First-principles data

MoS2, ultrathin sheet, lattice fixed to that of MoSe2
functional: DFT (PBEsol)
ionization potential: 5.76 eV

CaO6SrZr2 in I-42m, +2% strain along [001], no Poisson relaxation
functional: HSE06@PBE
calculated E_g (direct): 5.646 eV

Sc2InGaO6 in R3, +1.5% uniaxial strain along [1-100]
functional: DFT (PBEsol)
static dielectric constant κ: 17.9

Te2Zr in P-3m1, under biaxial strain of -2% in the (0001) plane
functional: PBE+D3(BJ)
lowest q = 0 optical phonon frequency ν_opt (minus sign if imaginary): 101.5 cm^-1

alpha-Sn, ε_biax = +1% in the (001) plane, all other strains zero
functional: GFN1-xTB (tight binding)
total energy per atom referenced to zero strain: 2.730 meV/atom
mean in-plane stress (negative in compression): 1.203 GPa

MoN2Ti3 in Imm2, +3% strain along [001], no Poisson relaxation
functional: r2SCAN meta-GGA
nearest-neighbor distance averaged over all atoms: 2.051 Å
min. N–1NN distance: 2.011 Å
distance from nitrogen to the furthest atom in its first coordination sphere: 2.096 Å

FeNiPt2 in P-6m2
functional: DFT (PBE)
remark: doubtful: it includes the strain energy of another functional's geometry
formation energy per atom: -0.09 eV atom⁻¹

O6Si2Sn in C222, under uniaxial strain of +2% in the [010] direction
functional: rigid-ion Morse (force field)
total energy per atom referenced to zero strain: 1.461 meV/atom
axial stress under uniaxial loading (tensile positive): 1.422 GPa

CoFeNiPt in Pmmm, under biaxial strain of +0.75% in the (001) plane
functional: SevenNet-l3i5 (machine-learned potential)
volume per atom: 12.4 Å3/atom

Al4Sr in I4/mmm, under uniaxial strain of +3% in the [001] direction
functional: r2SCAN meta-GGA
calculated E_gap: 0.00 eV

O9Pb3SnZr2 in Pm
functional: MACE-MPA-0 (machine-learned potential)
remark: without LO-TO splitting
maximum zone-center phonon frequency (no LO-TO splitting): 687 cm^-1

Ge3Si5 in Amm2, under biaxial strain of +3% in the (001) plane
functional: r2SCAN meta-GGA
calculated E_gap: 0.24 eV

GaGe2SbTe5 in P3m1
functional: rev-vdW-DF2
a-axis length: 4.195 Å
unit-cell edge length c: 16.77 Å
ρ: 6.334 g/cm^3
nearest-neighbor distance averaged over all atoms: 2.928 Å
min. Te–1NN distance: 2.783 Å
distance from tellurium to the furthest atom in its first coordination sphere: 3.186 Å

Mg3O4Zn in P4/mmm
functional: DFT-LDA
lowest q = 0 optical phonon frequency ν_opt (minus sign if imaginary): 151.9 cm^-1
relative permittivity ε_r (electronic contribution, averaged over directions): 3.570
long-wavelength refractive index n_∞ averaged over polarisation directions: 1.889
optical anisotropy Δn (n_e − n_o): -0.026

GeRb8S8Sn in F-43m, under uniaxial strain of +1% in the [001] direction
functional: DFT (PBEsol)
total energy per atom referenced to zero strain: 0.214 meV/atom
axial stress under uniaxial loading (tensile positive): 0.240 GPa

AgGaO2 in P6_3/mmc, lattice fixed to that of AgAlO2
functional: DFT (PBEsol)
lowest q = 0 optical phonon frequency ν_opt (minus sign if imaginary): 14.55 cm^-1
relative permittivity ε_r (electronic contribution, averaged over directions): 6.370
long-wavelength refractive index n_∞ averaged over polarisation directions: 2.524
optical anisotropy Δn (n_e − n_o): -0.243

GaTe, ultrathin sheet
functional: HSE06@PBE
calculated E_g (direct): 2.719 eV

AsClGaLi in I2_12_12_1, at 6 gigapascals
functional: DFT (PBE)
remark: doubtful
relative permittivity ε_r (electronic contribution, averaged over directions): 6.939

InN2Y in Imm2
functional: SevenNet-0 (machine-learned potential)
formation energy per atom: -0.77 eV atom⁻¹

hexagonal FeMnP
functional: DFT-LDA
volume per atom: 10.8 Å3/atom

CNZr3 in R3c, under biaxial strain of +1% in the (10-10) plane
functional: DFT (PBE)
volume per atom: 15.2 Å3/atom

MgTaNbO6 in P-421m, -2.4% uniaxial strain along [001], other dimensions held
functional: r2SCAN meta-GGA
nearest-neighbor distance averaged over all atoms: 1.973 Å
min. Ta–1NN distance: 1.962 Å
distance from tantalum to the furthest atom in its first coordination sphere: 1.987 Å

Sr in Im-3m
functional: DFT-LDA
electronic DOS in a window of about ±0.2 eV centered on the Fermi energy: 0.817 states/eV per atom
avg. Fermi velocity v_F: 3.328 10⁵ m/s
Drude plasma energy ħω_p averaged over directions: 2.675 eV
ρ × λ (directional average): 30.50 10⁻¹⁶ Ω m²

AsF5 in I4/m, under biaxial strain of -0.8% in the (001) plane
functional: r²SCAN+D4
total energy per atom referenced to zero strain: 0.137 meV/atom
mean in-plane stress (negative in compression): -0.209 GPa

BPS4 in I222, under biaxial strain of +2.4% in the (001) plane
functional: HSE06@PBE
calculated E_gap: 3.14 eV
experimental value: unstrained BPS4 (alloy, Ibam): band gap = 3.3 eV (UV-vis-NIR spectroscopy)

Ba4O12SnZr3 in Im-3m
functional: DFT (PBE)
conduction-band effective mass: 0.40 m_0

In4PAs2Sb in Pmm2, +1.2% biaxial strain in the (001) plane
functional: mBJ
calculated E_gap: 0.42 eV

Hg2Se2SnTe in Imm2
functional: DFT (PBEsol)
ρ: 8.815 g/cm^3
nearest-neighbor distance averaged over all atoms: 2.856 Å
a-axis length: 4.159 Å
b lattice parameter: 5.824 Å
unit-cell edge length c: 12.53 Å
mean distance d_avg of the 6 nearest atoms from the Hg site: 2.935 Å

Cd5Zn3SSe7 in R3m, -3.6% biaxial strain in the (0001) plane, other dimensions held
functional: vdW-DF-cx
calculated E_gap: 0.74 eV

LaYTa2O8 in P2
functional: MACE-MPA-0 (machine-learned potential)
lowest q = 0 optical phonon frequency ν_opt (minus sign if imaginary): 86.78 cm^-1

berlinite AlO4P
functional: DFT (PBE)
conduction-band effective mass: 0.51 m_0

RbZrBr3 in P63/mmc
functional: DFT (PBEsol)
formation energy per atom: -1.53 eV atom⁻¹